Computed values

Na2S (Pnma); HSE06@PBE; calculated band gap: 3.2 eV
TiMoN2 (P-6m2), (11-20) surface, 7.2 Å film; LDA; calculated band gap: 0.0 eV
beryllium telluride (F-43m, cubic); HSE06@PBE; calculated band gap: 2.5 eV [lab value: band gap 2.8 eV (zinc blende, 300 K, indirect, optical reflection)]
zinc-blende ZnS (F-43m, cubic); PBE+U; calculated band gap: 2.4 eV [lab value: band gap 3.6 eV (sphalerite, at Γ)]
Ta2MoWS8, sheet; optB88-vdW; calculated band gap: 0.0 eV
CsPbI2Br perovskite (P4/mmm); r²SCAN; calculated band gap: 1.8 eV
Si2CGe (Pmn21), (100) surface, 6.7 Å film; GGA-PBEsol; calculated band gap: 0.3 eV
NbHfN₂(001) slab (Pmmn, orthorhombic), 5.3 Å thick film; optB88-vdW; calculated band gap: 0.0 eV
copper(II) selenide (Pmmn, orthorhombic), atomically thin sheet, 3L; r2SCAN+rVV10; calculated band gap: 0.0 eV
ferroelectric lithium tantalate (R3c, rhombohedral); GGA-PBEsol; calculated band gap: 3.7 eV [lab value: band gap 4.71 eV (UV absorption edge)]
ReMoS₂Te₂(110) slab (Imm2, orthorhombic), 15.3 Å thick film; GGA-PBE; calculated band gap: 0.0 eV
alpha-tungsten trioxide (P4/nmm, tetragonal); r²SCAN; calculated band gap: 0.9 eV [lab value: WO3 (P21/c): band gap 2.8 eV (n-type)]